First-principles data

RbBC₇ (Amm2, orthorhombic); PBEsol; lattice constant a: 5.599 Å; lattice constant b: 5.057 Å; lattice constant c: 8.753 Å; density: 2.417 g/cm³; mean distance to the nearest neighbour: 1.628 Å; mean distance from Rb to its 12 nearest neighbours: 3.165 Å
AlGa₂As₃ (P1, triclinic), Mg on the Al site (MgAl) (site 1 of 2), 1 in 4; PBEsol; lattice constant a: 4.039 Å; lattice constant b: 6.957 Å; lattice constant c: 10.71 Å; mean distance from the doped site to its 4 nearest neighbours: 2.545 Å; change in volume per atom: 1.146 %
Nb₂CaSrO₆ (P4mm, tetragonal); PBE; lattice constant a: 5.738 Å; lattice constant c: 4.047 Å; density: 5.103 g/cm³; mean distance to the nearest neighbour: 2.150 Å; mean distance from Sr to its 12 nearest neighbours: 2.869 Å
Zn₂MgO₃ (P2₁, monoclinic), Br on the O site (BrO) (next to 4 Zn), 1 in 12; PBE; lattice constant a: 3.352 Å; lattice constant b: 5.414 Å; lattice constant c: 8.914 Å; mean distance from the doped site to its 4 nearest neighbours: 2.490 Å; change in volume per atom: 7.449 %
B4 magnesia; r2SCAN; lattice constant a: 3.289 Å; lattice constant c: 5.033 Å; density: 2.839 g/cm³; mean distance to the nearest neighbour: 1.971 Å; shortest distance between two atoms: 1.971 Å [experiment: MgO (phase not stated): density 3.5953 g/cm³ (single crystal, 173 K)]
WSiC₂ (R3m, rhombohedral); PBE; lattice constant a: 3.110 Å; lattice constant c: 16.87 Å
Ge₂InSbTe₅ (P3m1, trigonal), Bi on the Te site (BiTe) (site 2 of 5), 5% Bi; rev-vdW-DF2; lattice constant a: 4.248 Å; lattice constant c: 17.10 Å; mean distance from the doped site to its 3 nearest neighbours: 2.873 Å; change in volume per atom: -0.296 %
Si (silicon); PBEsol; lattice constant a: 5.434 Å; density: 2.326 g/cm³; mean distance to the nearest neighbour: 2.353 Å; mean distance from Si to its 4 nearest neighbours: 2.353 Å [experiment: a = 5.43 Å (face-centred cubic), density 2.33 g/cm³ (diamond type)]
PtBaSi₃ (I4mm, tetragonal), Ir on the Pt site (IrPt), 1 in 5; PBEsol; lattice constant a: 4.376 Å; lattice constant c: 9.984 Å; mean distance from the doped site to its 5 nearest neighbours: 2.407 Å; change in volume per atom: -0.261 %
Ni₂HfSi₂ (I4/mmm, tetragonal); PBEsol; lattice constant a: 3.711 Å; lattice constant c: 9.603 Å; density: 8.840 g/cm³; mean distance to the nearest neighbour: 2.365 Å; shortest distance between two atoms: 2.240 Å
Cd2SnO4 (Pbam); PBE; lattice constant a: 5.661 Å; lattice constant b: 10.13 Å; lattice constant c: 3.248 Å; density: 7.265 g/cm³; mean distance to the nearest neighbour: 2.162 Å; mean distance from Sn to its 6 nearest neighbours: 2.120 Å [experiment: a = 5.546, b = 9.888, c = 3.193 Å (diffraction, on the paper's own axes)]
HfZrC2 (P4/mmm); PBEsol; lattice constant a: 3.280 Å; lattice constant c: 4.638 Å; density: 9.776 g/cm³; mean distance to the nearest neighbour: 2.319 Å; shortest distance between two atoms: 2.319 Å
In6AsSb5 (P-4m2), Zn substituting for In (site 3 of 3), 1 in 12; PBE; lattice constant a: 4.588 Å; lattice constant c: 19.74 Å; mean distance from the doped site to its 4 nearest neighbours: 2.689 Å; change in volume per atom: -1.921 %
In₄As₃Sb (Amm2, orthorhombic), Sn on the As site (SnAs) (site 2 of 2), 16.7% Sn; PBEsol; lattice constant a: 4.440 Å; lattice constant b: 8.723 Å; lattice constant c: 12.63 Å; mean distance from the doped site to its 4 nearest neighbours: 2.757 Å; change in volume per atom: 2.553 %
Ge₃Si₁₃ (Pm, monoclinic); PBE; lattice constant a: 6.765 Å; lattice constant b: 3.909 Å; lattice constant c: 12.95 Å; β of the conventional cell: 100.0 °
Nb₅TaC₆ (P6̄, hexagonal); PBEsol; lattice constant a: 5.254 Å; lattice constant c: 5.984 Å
IrRuBr₆ (P3̄1m, trigonal), S on the Br site (SBr), 1 in 18; PBE+D3(BJ); lattice constant a: 6.422 Å; lattice constant c: 5.897 Å; mean distance from the doped site to its 2 nearest neighbours: 2.233 Å; change in volume per atom: -0.914 %
Al₅GaAs₆ (Pmm2, orthorhombic), Sb on the As site (SbAs) (site 2 of 4), 1 in 12; PBEsol; lattice constant a: 4.044 Å; lattice constant b: 12.14 Å; lattice constant c: 5.709 Å; mean distance from the doped site to its 4 nearest neighbours: 2.604 Å; change in volume per atom: 2.053 %
Hf₂In₂O₇ (C2/m, monoclinic); PBEsol; lattice constant a: 6.753 Å; lattice constant b: 9.033 Å; lattice constant c: 5.469 Å; density: 7.055 g/cm³; mean distance to the nearest neighbour: 1.985 Å; β of the conventional cell: 99.66 °
GeSb₂STe₃, freestanding sheet; PBEsol; lattice constant a: 4.117 Å; lattice constant b: 7.121 Å; mean distance to the nearest neighbour: 2.856 Å; height between the outermost atoms: 10.39 Å; mean distance from S to its 6 nearest neighbours: 2.852 Å
GeSi3O8 (Cmmm); r2SCAN; lattice constant a: 5.972 Å; lattice constant b: 6.018 Å; lattice constant c: 5.455 Å
CuPt-ordered AlGaAs₂, Ge on the Al site (GeAl), 1 in 7; PBEsol; lattice constant a: 4.024 Å; lattice constant c: 19.66 Å; mean distance from the doped site to its 4 nearest neighbours: 2.502 Å; change in volume per atom: 0.957 %
Ge₂Si₃ (C2/m, monoclinic); PBEsol; lattice constant a: 20.32 Å; lattice constant b: 3.915 Å; lattice constant c: 5.529 Å; density: 3.601 g/cm³; mean distance to the nearest neighbour: 2.373 Å; β of the conventional cell: 105.7 °
ZrO₂ (zirconium oxide) (Pnma, orthorhombic); PBE; lattice constant a: 6.529 Å; lattice constant b: 4.040 Å; lattice constant c: 9.777 Å